According to DFT (PBEsol), FePd3 [I4/mmm] has a bulk modulus of 199 GPa. When FePd3 (atomically ordered cubic (Cu3Au type), Pm-3m) is measured, the bulk modulus is 188 GPa (single crystal, high-pressure single-crystal neutron diffraction).
According to r²SCAN+SOC, a boron atom occupying a carbon lattice site (B$_{\mathrm{C}}$) in Sc$_8$C$_3$Se$_3$O [#166] (1 out of 6) has a density of states within about 0.4 eV of the Fermi energy of 0.350 states/eV per atom.
According to HSE06 hybrid DFT, the neutral barium self-interstitial (Ba$_{\mathrm{i}}$) in Ba$_2$RuN$_2$ [#139] (25-atom simulation cell) has a computed largest energy gap near the Fermi level of 0.315 eV and a computed HOMO-LUMO gap of 0.000 eV.
At the r2SCAN meta-GGA level, the (10$\bar{1}$0) surface plane of Ta$_2$Co$_3$Sn [#194] (4.3-Å-thick slab) shows a mean distance to the closest neighbouring atom of 2.401 Å, a film thickness (nucleus to nucleus) of 3.132 Å and a minimum interatomic distance of 2.222 Å.
According to r2SCAN meta-GGA, the neutral scandium self-interstitial (Sc$_{\mathrm{i}}$) in Sc$_2$Mn$_2$CSi$_2$ [#139] (35-atom simulation cell) has a greatest distance moved by any host atom of 0.313 Å.
At the HSE12s level, the (11$\bar{2}$0) surface plane of NiCu$_5$ [#164] (3.8-Å-thick slab) (remark: doubtful) shows a workfunction of 4.25 eV.
According to DFT (PBEsol), Fe$_5$Ni$_4$Ir$_2$Ga [#1] has a volume of 11.6 Å3/atom.
At the DD-PBE0 level, ZnSiO$_3$ [#72] shows a computed largest energy gap near the Fermi level of 7.596 eV and a computed HOMO-LUMO gap of 7.596 eV.
At the r²SCAN+rVV10 level, δ-FeAl$_3$Si$_2$ [#60] (remark: doubtful: it includes the strain energy of another functional's geometry) shows an E$_f$ of -0.16 eV/atom.
According to MEAM (force field), D024 TiPt$_3$ [#194] has a volume of 15.3 Å3/atom. In experiments on TiPt3 (P-3m1), the volume is 14.61 Å³/atom (diffraction).
According to HSE06+D3(BJ), Ga$_6$S$_6$TeSe$_2$ [#12] (remark: doubtful: it includes the strain energy of another functional's geometry) has an E$_f$ of -0.61 eV/atom.
According to TASK, the (110) surface plane of MnAl$_4$ [#87] (8.8-Å-thick slab) (remark: doubtful) has a workfunction of 4.18 eV.
At the HSE06 hybrid DFT level, the (110) surface of B2PAs [I-42d] (11.5 Å film) shows a computed direct band gap of 1.731 eV.
According to PBEsol0, MgCd$_3$S$_4$ [#215] has a bulk modulus of 65 GPa.
At the r²SCAN+rVV10 level, the (11$\bar{2}$0) surface plane of Ge$_3$Si$_2$C [#156] (9.2-Å-thick slab) shows an ionization potential (IP) of 4.67 eV.
According to MACE-MPA-0 (machine-learned potential), the (100) surface of RuIr2Co [I4/mmm] (3.7 Å film) has a surface energy of 2.58 J/m2.